Computed values

G₀W₀@r2SCAN gives Ag1 Ga1 Ge1 Se4 in No. 82 a lowest direct r2SCAN+G0W0 bandgap of 2.50 eV and a ΔE<sub>g</sub> (direct minus fundamental, G0W0 from r²SCAN) of 0.03 eV. As measured, Ag0.5Ga0.5Ge0.5Se2 (alloy, I-42d) has a band gap of 2.01 eV (UV-Vis diffuse reflectance).

G₀W₀@r2SCAN gives Cl4 Na1 Nb1 O1 in No. 5 a lowest direct r2SCAN+G0W0 bandgap of 4.78 eV and a ΔE<sub>g</sub> (direct minus fundamental, G0W0 from r²SCAN) of 0.06 eV.

G₀W₀@r2SCAN predicts that Cl3 Ga1 Mg1 in No. 160 has a lowest direct r2SCAN+G0W0 bandgap of 6.48 eV and a ΔE<sub>g</sub> (direct minus fundamental, G0W0 from r²SCAN) of 0.00 eV.

G₀W₀@r2SCAN predicts that calcium thiocyanate in No. 12 (start: r²SCAN) has a lowest direct r2SCAN+G0W0 bandgap of 5.51 eV and a ΔE<sub>g</sub> (direct minus fundamental, G0W0 from r²SCAN) of 0.25 eV.

G₀W₀@r2SCAN gives irarsite (IrAsS) in No. 198 (start: r²SCAN) a lowest direct r2SCAN+G0W0 bandgap of 2.86 eV and a ΔE<sub>g</sub> (direct minus fundamental, G0W0 from r²SCAN) of 0.61 eV.

G₀W₀@r2SCAN predicts that InOOH-type scandium oxide hydroxide has a lowest direct r2SCAN+G0W0 bandgap of 7.46 eV and a ΔE<sub>g</sub> (direct minus fundamental, G0W0 from r²SCAN) of 0.17 eV.

G₀W₀@r2SCAN predicts that B12 C2 Li1 Na1 in No. 6 has a lowest direct r2SCAN+G0W0 bandgap of 2.79 eV and a ΔE<sub>g</sub> (direct minus fundamental, G0W0 from r²SCAN) of 0.26 eV.

G₀W₀@r2SCAN gives Cd3 Cl4 S1 in No. 160 (start: r²SCAN) a lowest direct r2SCAN+G0W0 bandgap of 3.40 eV and a ΔE<sub>g</sub> (direct minus fundamental, G0W0 from r²SCAN) of 0.00 eV.